formula & space group & case & observed & theory & remark & result \\
\hline
Ag3Cu2NiSn2 & P-4m2 & - & - & r²SCAN & - & length of lattice vector a 3.952 Å; lattice constant c 8.283 Å \\
(1 0 0)-oriented GdCr2Si2 surface & I4/mmm & 7.6-Å-thick slab & - & rev-vdW-DF2+U & doubtful & calculated energy gap 0.00 eV \\
SrCaSiGeN2 & Pm & - & - & PET-OMat-S (machine-learned potential) & - & elastic Debye temperature θ_D 403.6 K \\
Ba3CaMg2 & P4/mmm & - & - & PET-OMat-S (machine-learned potential) & - & elastic stiffness coefficient c44 12.56 GPa; Poisson's ratio (Hill) 0.260; polycrystalline longitudinal elastic wave velocity v_l 2.647 km/s; S-wave velocity of the polycrystalline material 1.508 km/s; elastic Debye temperature θ_D 139.4 K \\
Co5Pt7 & Cm & iridium at the cobalt position (site 4 of 5), site fraction 1/15 & - & r2SCAN+rVV10 & doubtful: it includes the strain energy of another functional's geometry & substitution energy 0.41 eV \\
Pd4Au3In2 & C2/m & neutral palladium vacancy (next to 6 Au, 3 In and 3 Pd), 36 atoms per supercell, pure elements as reference & - & HSE06 & doubtful: it includes the strain energy of another functional's geometry & E_form 1.29 eV \\
(11-20)-oriented Cd3S2Te surface & P3m1 & 10.7-Å-thick slab & - & mTASK & - & calculated E_g^dir 2.576 eV \\
Hf2ZrC3 & C2/m & neutral zirconium vacancy, simulation box of 24 atoms & - & HSEsol & - & density of states within about 0.4 eV of the Fermi energy 0.271 states/eV per atom \\
Hf2IrAl3 & P6_3/mmc & platinum at the iridium position, site fraction 1/6 & - & r²SCAN & - & substitution energy -0.20 eV \\
Mo4Rh5Zn & P4/mmm & (101) surface, 5.4 Å film & - & HISS & - & density of states within about 0.2 eV of the Fermi energy 0.569 states/eV per atom \\
(1 0 0)-oriented Nb5SiAs2 surface & I4/mcm & 10.0-Å-thick slab & - & r²SCAN & - & density of states within about 0.2 eV of the Fermi energy 0.596 states/eV per atom \\
Ga2Te5 & C2/m & - & - & BEEF-vdW & doubtful & directional harmonic mean hole mass ⟨1/m_h*⟩⁻¹ 0.359 m0 \\
SrLaAsS & R3m & - & - & HSE06 & - & calculated energy gap 1.30 eV \\
Ag8In2Sn & P-1 & - & - & r²SCAN & - & density of states within about 0.4 eV of the Fermi energy 0.267 states/eV per atom \\
Ca2AuGa & P4/mmm & - & - & PBEsol & - & elastic stiffness coefficient c33 58.88 GPa; elastic stiffness coefficient c44 36.79 GPa; Poisson's ratio (Hill) 0.283; polycrystalline longitudinal elastic wave velocity v_l 3.610 km/s; S-wave velocity of the polycrystalline material 1.987 km/s; elastic Debye temperature θ_D 231.0 K \\
Sr3CaHf4Sb8 & R-3m & - & - & r²SCAN & - & ρ_calc 6.984 g/cm^3; mean nearest-neighbour (NN) spacing 3.018 Å; length of lattice vector a 8.535 Å; lattice constant c 22.51 Å; average nearest-neighbor distance around Ca (CN = 6) 3.243 Å; average nearest-neighbor distance around Sr (CN = 6) 3.275 Å \\
(0 1 0)-oriented WAlO4 surface & P2_1/c & 6.8-Å-thick slab & - & PET-MAD-S 1.6 (machine-learned potential) & - & surface energy σ 1.23 J m-2 \\
AgCu2 & C2/m & gold at the silver position (13-fold site), site fraction 1/12 & - & MACE-MPA-0 (machine-learned potential) & doubtful: it relaxed to a cell whose proportions differ from the given one's by over 8% & substitution energy -0.29 eV \\
NbAuAl & I4mm & neutral gold vacancy, 27 atoms per supercell, pure elements as reference & - & PET-MAD-S 1.6 (machine-learned potential) & - & E_form 1.31 eV \\
Hf2S & P-3m1 & - & - & HSE06 & - & calculated energy gap 0.00 eV \\
Nb9Mo7 & Pm-3m & Pb substituting for Mo (site 2 of 3), 1 in 14 & - & r²SCAN & - & substitution energy 1.18 eV \\
Y3Ag2Al & P-3m1 & (10-10) surface, 17.5 Å film & - & rev-vdW-DF2 & doubtful: it includes the strain energy of another functional's geometry & surface energy σ 1.25 J m-2 \\
(0 1 0)-oriented CoMnS3 surface & P2_1/m & 11.4-Å-thick slab & - & LDA & doubtful & net magnetization 0.25 μB per atom \\
Ru2CoAl3 & P4/mmm & neutral aluminum vacancy (8-fold site), simulation box of 24 atoms & - & r²SCAN & - & density of states within about 0.4 eV of the Fermi energy 0.793 states/eV per atom \\
Sr2Rh4BiSb3 & C222 & neutral Sb vacancy (5-fold site), 30-atom cell & - & LDA & - & density of states within about 0.4 eV of the Fermi energy 0.622 states/eV per atom \\
Ba2As5P & Cm & - & - & PET-OMat-S (machine-learned potential) & - & polycrystalline shear modulus in the Voigt-Reuss-Hill approximation 18.29 GPa; Young's modulus (Voigt–Reuss–Hill average) 46.75 GPa; frequency of the highest optical mode at Γ in the computed cell 330.0 cm^-1; mixing energy relative to BaP3 and BaAs3 in the C2/m structure 7.896 meV atom⁻¹; Poisson's ratio (Hill) 0.278; polycrystalline longitudinal elastic wave velocity v_l 3.464 km/s \\
perovskite KUO3 & - & - & ordered moment = 0.2 μB (for U, roughly, at a low temperature, by neutron diffraction, on a powder) & HSE06 & - & calculated energy of the lowest unoccupied state relative to the highest occupied state 3.448 eV; maximum spin magnetic moment on a single atom 1.067 μ_B \\
(11-20)-oriented Pt2SnBi surface & P-6m2 & 6.4-Å-thick slab & - & r2SCAN+SOC & - & density of states within about 0.2 eV of the Fermi energy 0.497 states/eV per atom \\
Mg3Cd2BeS3Te3 & Cm & - & - & r2SCAN50 & - & absorption edge at α = 10 μm⁻¹ 5.897 eV; reflectance (589 nm) 12.20 %; real refractive index (589 nm) 2.074; extinction coefficient at 589 nm 0.000; real refractive index (193 nm) 2.938; extinction coefficient at 193 nm 0.310 \\
HBiSe2O6 & Cc & - & - & r2SCAN+D3(BJ) & - & effective mass of electrons 1.28 m0 \\
Ca2Ga7Ge & P-4m2 & neutral Ga interstitial, 30-atom cell & - & mBEEF & - & density of states within about 0.4 eV of the Fermi energy 0.319 states/eV per atom \\
(1 0 0)-oriented Pb2Sn2S3Te surface & P-1 & 13.8-Å-thick slab & - & HSE06 & doubtful: it includes the strain energy of another functional's geometry & surface energy σ 0.18 J m-2 \\